Calculated properties

With r2SCAN, we obtain for orthorhombic VWSn (space group Cmcm) a volume per atom of 18.4 Å³ per atom. Calculations on rhombohedral Ba4Zr3O9(TeO3) (space group R3m) with r2SCANh yield a volume per atom of 15.2 Å³ per atom. With r2SCAN, we obtain for monoclinic NaCrTiO4 (space group P2_1/m) a volume per atom of 12.0 Å³ per atom. Calculations on hexagonal HfBe2 (space group P6/mmm) with r2SCAN yield a volume per atom of 13.1 Å³ per atom. Calculations on tetragonal Ag2MgSiSe4 (space group I-42m) with r2SCAN+rVV10 yield a volume per atom of 24.8 Å³ per atom. With r2SCAN, we obtain for hexagonal WNiP (space group P-62m) a volume per atom of 12.2 Å³ per atom. Calculations on orthorhombic Hf3SiB4 (space group Pmmm) with r2SCAN yield a volume per atom of 11.6 Å³ per atom. With r2SCAN, we obtain for tetragonal BaZnSi (space group I4_1md) a volume per atom of 26.6 Å³ per atom. As measured, BaZnSi (P63/mmc) has a volume of 26.90 Å³/atom (diffraction). Calculations on trigonal KW7N12 (space group P-31m) with BEEF-vdW yield a volume per atom of 13.4 Å³ per atom. With HSE06, we obtain for monoclinic AgGaSeS (space group Cc) a volume per atom of 23.4 Å³ per atom. Calculations on hexagonal NiCu8P3 (space group P6_3) with r2SCAN yield a volume per atom of 12.0 Å³ per atom. With r2SCAN, we obtain for rhombohedral Be4WN4 (space group R3m) a volume per atom of 7.7 Å³ per atom. With r2SCAN, we obtain for orthorhombic KCuZrTeSe2 (space group Pnma) a volume per atom of 26.8 Å³ per atom. With r2SCAN, we obtain for monoclinic WPt3 (space group Cm) a volume per atom of 15.2 Å³ per atom. Calculations on hexagonal NaGeP (space group P6_3mc) with r2SCAN yield a volume per atom of 21.6 Å³ per atom. Calculations on BaCd4Al12Se9S12 (space group Cmm2) with r2SCAN+rVV10 yield a volume per atom of 23.9 Å³ per atom. With HSE06, we obtain for tetragonal BeCdGe2P4 (space group I-4) a volume per atom of 19.9 Å³ per atom. With r2SCAN+rVV10, we obtain for orthorhombic MgCO3 (space group Pnma) a volume per atom of 9.4 Å³ per atom. Experiment gives MgCO3 (R-3c) a volume of 9.31 Å³/atom (297 K, diffraction). With r2SCAN, we obtain for tetragonal Ti6Ru3ZnAl2 (space group I4/mmm) a volume per atom of 15.1 Å³ per atom. With r2SCAN, we obtain for cubic PdPbSi (space group P2_13) a volume per atom of 21.5 Å³ per atom. Calculations on hexagonal Mg2Ti3N2 (space group P6_3/mmc) with r2SCAN yield a volume per atom of 14.0 Å³ per atom. Calculations on monoclinic Li3Mg2Cr3Si4O16 (space group C2/m) with r2SCAN+U yield a volume per atom of 9.1 Å³ per atom. With r2SCANh, we obtain for SrFeO4 (space group P21/c) a volume per atom of 14.1 Å³ per atom. Calculations on beta-CuGaO2 with r2SCAN yield a volume per atom of 11.9 Å³ per atom. Measurements on it find a volume of 11.90 Å³/atom (293 K, diffraction).